Ti3Cu(1 1 0) [P4/mmm, tetragonal], 6.1 Å thick film by DFT-r2SCAN => density of states within about 0.2 eV of the Fermi level 1.522 states/eV per atom
SiSbSe3, sheet by HISS+SOC => electron affinity 4.18 eV
Ti2Zr2MoC5 [R3m, rhombohedral], neutral Zr_Mo, 40-atom cell, chemical potentials of the pure elements by DFT-HSE06 (remark: doubtful: it includes the strain energy of another functional's geometry) => defect formation energy -1.94 eV
Ag8Ga [I4/mmm, tetragonal], neutral H_i, supercell of 27 atoms by DFT-HSE06 => density of states within about 0.4 eV of the Fermi level 0.218 states/eV per atom
ordered PbSe0.5Te0.5(1 0 0) [I41/amd, tetragonal], 15.7 Å thick film by SCAN+rVV10 => calculated smallest direct gap 0.712 eV [lab value: bulk PbSe0.5Te0.5 (alloy, Fm-3m): band gap 0.3 eV (300 K, optical gap)]
RuB2(1 0 0) [Pmmn, orthorhombic], 8.6 Å thick film by r²SCAN+rVV10 => work function 5.12 eV
SnClBr [Pnma, orthorhombic], neutral V_Br, 24-atom cell, chemical potentials of the pure elements by DFT-HSE06 (remark: doubtful: it includes the strain energy of another functional's geometry) => defect formation energy 2.69 eV
cubic perovskite BaNbO3 by TASK => reflectance at 589 nm 76.42 %, refractive index at 589 nm 0.127, extinction coefficient at 589 nm 0.938, refractive index at 193 nm 2.361, extinction coefficient at 193 nm 1.294
TlInF3(0 1 0) [C2/m, monoclinic], 8.7 Å thick film by DFT-PBEsol => calculated smallest direct gap 2.158 eV
Ti3PtSe6 [R-3, rhombohedral], neutral Pt_Se, supercell of 30 atoms by DFT-r2SCAN => mean outward shift of the defect site's first shell of neighbours -0.033 Å, largest shift of a host atom 0.137 Å
ScAu3(1 0 0) [Pmmn, orthorhombic], 7.2 Å thick film by DFT-r2SCAN => density of states within about 0.2 eV of the Fermi level 0.355 states/eV per atom
Mg3Y3Cu2Zn [P31m, trigonal], Fe_Cu, site fraction 1/6 by DFT-r2SCAN => lattice constant a 7.443 Å, lattice constant c 4.041 Å, mean distance from the doped site to its 9 nearest neighbours 2.890 Å, change in volume per atom -0.897 %